Computed values

[DFT (PBEsol)] Ba2PdO3 [Immm, #71], -1.5% equibiaxial strain in (001): density of states within about 0.2 eV of the Fermi level = 0.150 states/eV per atom, energy relative to the unstrained cell = 5.561 meV/atom, mean in-plane stress, positive in tension = -3.438 GPa
[DFT (PBE)] zirconium diselenide (ZrSe2), ultrathin sheet, +2.4% uniaxial strain along the shortest lattice vector, other dimensions fixed: energy relative to the unstrained cell = 4.563 meV/atom, uniaxial stress, positive in tension = 1.444 N/m
[r2SCAN meta-GGA] MnSiN2 [Pna21], +1.2% biaxial strain in the (001) plane: largest spin moment on one atom = 3.791 μB
[DFT (PBE)] Fe3Co2Mn [P4/mmm, #123], -3% equibiaxial strain in (001): volume = 11.1 Å³/atom
[DFT (PBEsol)] In2B2P3As [Pmm2]: density of states within about 0.2 eV of the Fermi level = 0.082 states/eV per atom
[LAK] scheelite hafnium germanate (remark: doubtful): hole mass (harmonic mean over directions) = 1.527 m_e
[DFT (PBEsol)] CoPd [R-3m, #166], at 6 gigapascals: change in volume = -2.591 %
[HSE06@PBE] Ga3AlO6 [Cm, #8], ε_[001] = +1.5%, uniaxial: calculated band gap = 4.12 eV; vs measured: Al0.5Ga1.5O3 (alloy, monoclinic beta, C2/m): band gap 5.15 eV (film, XPS energy loss onset)
[MACE-MPA-0 (machine-learned potential)] Ti2GeSi [P4/mmm]: lowest optical phonon at the zone centre (negative if imaginary) = 104.9 cm⁻¹
[DFT (PBEsol)] Ir2Co3Si10 [R-3m, #166]: density = 6.879 g/cm³, mean distance to the nearest neighbour = 2.322 Å, lattice constant a = 3.808 Å, lattice constant c = 48.57 Å, mean distance from the Ir site to its 8 nearest neighbours = 2.452 Å
[DFT (PBE)] CdZnTe2 [P3m1, #156], -3% strain along [11-20], no Poisson relaxation (remark: without LO-TO splitting): top optical phonon = 171 cm-1
[DFT (PBE)] hcp yttrium: lowest optical phonon at the zone centre (negative if imaginary) = 87.82 cm⁻¹